When the (11-20) surface of Mg1 Se2 Zn1 (P3m1) (6.1 Å film) is calculated with PBEsol, the ionization potential is 6.0 eV.
When Sn substituting for Al in CdInAlO4 (R3m) (1 in 4) is calculated with PET-OMAD-S (machine-learned potential), the substitution energy is 3.8 eV.
When a neutral Ru monovacancy (site 1 of 2) in triclinic ruthenium tetraphosphide (30-atom cell, P-rich) is calculated with MACE-MPA-0 (machine-learned potential), the formation energy is 1.2 eV.
We ran PBE on C1 In2 S1 (R3m) and found that its lowest optical phonon at the zone centre (negative if imaginary) is 66.94 cm⁻¹.
We ran PBE on the (110) surface of Ag2 Co1 Cu1 (P4mm) (3.8 Å film) and found that its density of states within about 0.2 eV of the Fermi level is 0.586 states/eV per atom, its spin polarisation near the Fermi level is -59.43 % and its largest spin moment on one atom is 1.783 μB.
We ran HSE06 on the (100) surface of GeSi2N4 (P21/m) (13.5 Å film) and found that its calculated band gap is 2.1 eV.
We ran r2SCAN on the (010) surface of Al1 Ga3 N4 (Cm) (8.0 Å film) (remark: doubtful: it includes the strain energy of another functional's geometry) and found that its surface energy is 2.1 J/m2.
We ran PBE+D3(BJ) on a two-dimensional (2D) nanosheet of Ga2 Se1 Te1 (P3m1) (1 layer) and found that its cleavage energy is 0.3 J/m2.
We ran r2SCAN on a neutral Al-on-Rh antisite in RhCoAl2 (P4/mmm) (32-atom cell) and found that its mean outward shift of the defect site's first shell of neighbours is 0.016 Å and its largest shift of a host atom is 0.073 Å.
When a sheet of CdGeI4 (Pm) (3 layers) is calculated with LDA, the ionization potential is 5.7 eV.
When Zn on the Pt site (5-fold site) in Mo1 Pt2 Si3 (Pmc21) (1 in 8) is calculated with PET-MAD-S 1.6 (machine-learned potential), the substitution energy is 1.8 eV.
We ran PBE+D3(BJ) on a neutral O interstitial in 2H-WS2 (P63/mmc) (under +2% of biaxial strain in the (0001) plane, 24-atom cell) and found that its largest shift of a host atom is 0.302 Å.
When N6 Nb2 Ta3 V1 (P3) is calculated with revTPSS, the density of states within about 0.4 eV of the Fermi level is 0.173 states/eV per atom.
We ran optB88-vdW on the (100) surface of VNbO4 (Imm2) (4.0 Å film) (remark: doubtful: it includes the strain energy of another functional's geometry) and found that its surface energy is 0.6 J/m2.
We ran PBEsol on the (010) surface of FeNiB2 (Amm2) (7.1 Å film) and found that its mean distance to the nearest neighbour is 1.925 Å, its distance between the film's outermost nuclei is 5.675 Å and its shortest distance between two atoms is 1.752 Å.
When the (001) surface of anatase-type tin dioxide (I41/amd) (15.6 Å film) is calculated with HSE06 (remark: doubtful: the step to a band edge, which was taken from another method's bands, may not hold here), the ionization potential is 7.5 eV. Experimentally, SnO2 (rutile, P42/mnm) has an ionisation energy of 8.5 eV.
We ran PBEsol on the (10-10) surface of hexagonal cadmium telluride (11.9 Å film) and found that its surface energy is 0.2 J/m2.
We ran PBE on Ge1 Hf2 O8 Ti1 (P2) and found that its formation energy is -2.9 eV/atom.
We ran RPBE on a (10-10) film of SnCu (about 11 Å thick, with Al for the outermost Sn) (remark: doubtful) and found that its density of states within about 0.2 eV of the Fermi level is 0.451 states/eV per atom.
When a substitutional In atom in β-tin silicon (I41/amd) (6.25% In) is calculated with LDA (remark: doubtful), the density of states within about 0.4 eV of the Fermi level is 0.324 states/eV per atom.
We ran PBE+D3(BJ) on a sheet of NbSSe (P-3m1) (4 layers) and found that its calculated band gap is 0.0 eV.
When CsRb3As4O8 (Pm) is calculated with MACE-MPA-0+D3(BJ) (machine-learned potential), the bulk modulus is 22 GPa.
We ran PET-OMat-S (machine-learned potential) on the (001) surface of chromium monosilicide (P213) (4.5 Å film) and found that its surface energy is 1.8 J/m2.
We ran HSE06 on the (001) surface of Os1 S1 Sb1 (P21/c) (11.6 Å film) and found that its work function is 4.9 eV.